DFT results

Formula & Space group & experimental value & Functional & Remark & Result \\
\hline
RuOF₃ & Cmc2₁ & - & r²SCAN+rVV10 & - & ΔH_f -1.67 eV/atom \\
ThFe₃Al₂ & P6/mmm & - & r2SCAN meta-GGA & - & theoretical band-gap energy 0.00 eV \\
1:2 ordered perovskite Ba₃CoNb₂O₉ & - & ordered moment = 0.97 μB (for Co, 0.24 K, neutron powder diffraction), saturation moment per atom = 0.1 μB (powder, in a saturating field, 0.5 K, SQUID magnetometry) & r2SCAN meta-GGA & - & maximum local moment m_max 2.60 Bohr magnetons; magnetic polarization J 0.00 T; energy change from FM to the most stable non-FM ordering -1 meV per magnetic atom \\
vacancy-ordered double perovskite Cs2TeBr6 & Fm-3m & - & r2SCAN meta-GGA & - & ΔH_f -1.25 eV/atom \\
CoBr₃ & Cmc2₁ & - & r2SCAN meta-GGA & - & net magnetization 0.00 Bohr magnetons per atom \\
CaHPO4·2H2O & Cc & formation enthalpy = -576 kcal/mol for CaHPO4(H2O)2, or -1.921 eV/atom (298 K) & r²SCAN+rVV10 & - & ΔH_f -1.92 eV/atom \\
CsAlSiO₄ & Pna2₁ & - & r²SCAN0 & - & net magnetization 0.00 Bohr magnetons per atom \\
Cs2NiP2 & Cmcm & - & HSE06 hybrid DFT & - & theoretical band-gap energy 1.63 eV \\
Ba2P2PoS5 & P-1 & - & r²SCAN+rVV10 & - & cell volume per atom 27.4 Å^3/atom \\
ThTeI₂ & Pnma & - & r²SCAN+D4 & - & net magnetization 0.00 Bohr magnetons per atom \\
HgCl₂ & Cmc2₁ & HgCl2 (Pnma): optical gap = 4.45 eV (300 K, optical absorption edge) & HSE06 hybrid DFT & - & theoretical band-gap energy 4.01 eV \\
Sc(IO₃)₃ & R-3 & - & r²SCAN+rVV10 & - & net magnetization 0.00 Bohr magnetons per atom \\
BaSrPb & Pnma & - & r2SCAN meta-GGA & - & calculated density 5.64 g/cc; energy relative to competing phases -27 meV atom⁻¹; cohesive energy per atom 2.97 eV/atom \\
Cr2TiSe4 & C2/m & - & r2SCAN meta-GGA & - & maximum local moment m_max 3.16 Bohr magnetons; magnetic polarization J 0.66 T; abs((N_↑ − N_↓)/(N_↑ + N_↓)) at E_F 100 %; energy change from FM to the most stable non-FM ordering 28 meV per magnetic atom \\
Gd₃HgN & Pm-3m & - & r2SCAN meta-GGA & - & B_0 86 GPa \\
RaAc₂AgO₅ & P4/mbm & - & r2SCAN meta-GGA & the magnetic order is undecided & net magnetization 0.11 Bohr magnetons per atom \\